{"formula": "Fe3Co5", "sg": "Pmm2", "case": "+0.8% biaxial strain in the (010) plane", "xc": "PBEsol", "remark": "doubtful", "net magnetization [μ_B/atom]": 0.89}
{"formula": "Mn2PSbS6", "case": "sheet", "xc": "PBE", "net magnetization [μ_B/atom]": 0.40}
{"formula": "FeCo₂Pd", "sg": "P4mm", "xc": "PBE", "net magnetization [μ_B/atom]": 1.63}
{"formula": "Fe3Co4PtPd4", "sg": "Pmm2", "xc": "LDA", "net magnetization [μ_B/atom]": 1.40}
{"formula": "CrFeCo₄Ge₂", "sg": "R3̄m", "case": "+2% equibiaxial strain in (0001)", "xc": "PBE", "net magnetization [μ_B/atom]": 1.24}
{"formula": "WVMo₂S₈", "sg": "P6̄m2", "xc": "rev-vdW-DF2", "net magnetization [μ_B/atom]": 0.06}
{"formula": "K₂CrMnF₈", "sg": "P2₁/c", "xc": "r2SCAN", "net magnetization [μ_B/atom]": 0.58}
{"formula": "Pd₂MnNiO₄", "sg": "P2/m", "xc": "r2SCAN", "net magnetization [μ_B/atom]": 0.61}
{"formula": "hexagonal perovskite RbNiCl₃", "case": "+2% [0001] uniaxial strain, lateral dimensions fixed", "xc": "PBE+U", "net magnetization [μ_B/atom]": 0.40}
{"formula": "PtPdNi₂", "sg": "Pmmm", "xc": "PBE", "net magnetization [μ_B/atom]": 0.54}
{"formula": "VSnSe₄", "sg": "P2/m", "xc": "PBE+rVV10L", "net magnetization [μ_B/atom]": 0.00}
{"formula": "Sr₂Ca₂Ni₃F₁₄", "sg": "P6̄2m", "xc": "PBE+U", "net magnetization [μ_B/atom]": 0.10}
{"formula": "Mg₃MnTe₄", "sg": "P4̄m2", "case": "+2.25% equibiaxial strain in (001)", "xc": "LDA", "net magnetization [μ_B/atom]": 0.00}
{"formula": "YV₃O₆", "sg": "R3", "xc": "PBE", "net magnetization [μ_B/atom]": 0.60}
{"formula": "FeNi2", "sg": "Fmmm", "lab value": "FeNi2 (alloy, Fm-3m): saturation moment per atom = 1.444 μB (2 K, SQUID)", "xc": "PBEsol", "net magnetization [μ_B/atom]": 1.29}
{"formula": "Li2MnF6", "sg": "P-3m1", "xc": "PBEsol", "net magnetization [μ_B/atom]": 0.33}
{"formula": "Co₂Mn", "sg": "I4/mcm", "xc": "PBEsol", "net magnetization [μ_B/atom]": 0.82}
{"formula": "TmAg₂In", "sg": "Fm3̄m", "xc": "PBEsol", "net magnetization [μ_B/atom]": 0.35}
{"formula": "Sr2CdFeO4", "sg": "I4/mmm", "xc": "BLYP", "net magnetization [μ_B/atom]": 0.37}
{"formula": "K₂MnSn₂O₆", "sg": "C222₁", "xc": "PBE+U", "net magnetization [μ_B/atom]": 0.46}
{"formula": "MoReTe₄", "sg": "P6̄m2", "xc": "r2SCAN+rVV10", "net magnetization [μ_B/atom]": 0.17}
{"formula": "HfCo₅NiGe₆", "sg": "Cmm2", "case": "at p = 15 GPa", "xc": "r2SCAN", "net magnetization [μ_B/atom]": 0.07}
{"formula": "CuGaCr4S8", "sg": "F-43m", "case": "-2% uniaxial strain along [111]", "xc": "PBE", "net magnetization [μ_B/atom]": 0.85}
{"formula": "PbCaFeNbO₆", "sg": "F4̄3m", "xc": "AM05+U", "net magnetization [μ_B/atom]": 0.50}
{"formula": "CrNbO4", "sg": "I-4m2", "case": "+1% biaxial strain in the (110) plane", "xc": "r2SCAN", "net magnetization [μ_B/atom]": 0.50}
{"formula": "Fe₄Co₃Ni", "sg": "Cmmm", "case": "-1% equibiaxial strain in (001)", "xc": "PBEsol", "net magnetization [μ_B/atom]": 2.07}
{"formula": "HfMnB", "sg": "P-62m", "xc": "PBEsol", "net magnetization [μ_B/atom]": 0.48}
{"formula": "Mn₄Ni₃Pd", "sg": "Im3̄m", "case": "+2% equibiaxial strain in (111)", "xc": "LDA", "net magnetization [μ_B/atom]": 0.00}
{"formula": "L10 CoNi", "case": "at p = 5 GPa", "lab value": "CoNi (alloy, Fm-3m) at ambient pressure: saturation moment per atom = 1.235 μB (magnetic induction)", "xc": "PBEsol", "net magnetization [μ_B/atom]": 1.18}
{"formula": "cubic perovskite EuNbO₃", "xc": "r2SCAN", "net magnetization [μ_B/atom]": 1.33}
{"formula": "PbNiBO₄", "sg": "Ccc2", "xc": "r2SCAN", "net magnetization [μ_B/atom]": 0.34}
{"formula": "CdCoSe₂", "sg": "R3m", "xc": "LDA", "net magnetization [μ_B/atom]": 0.43}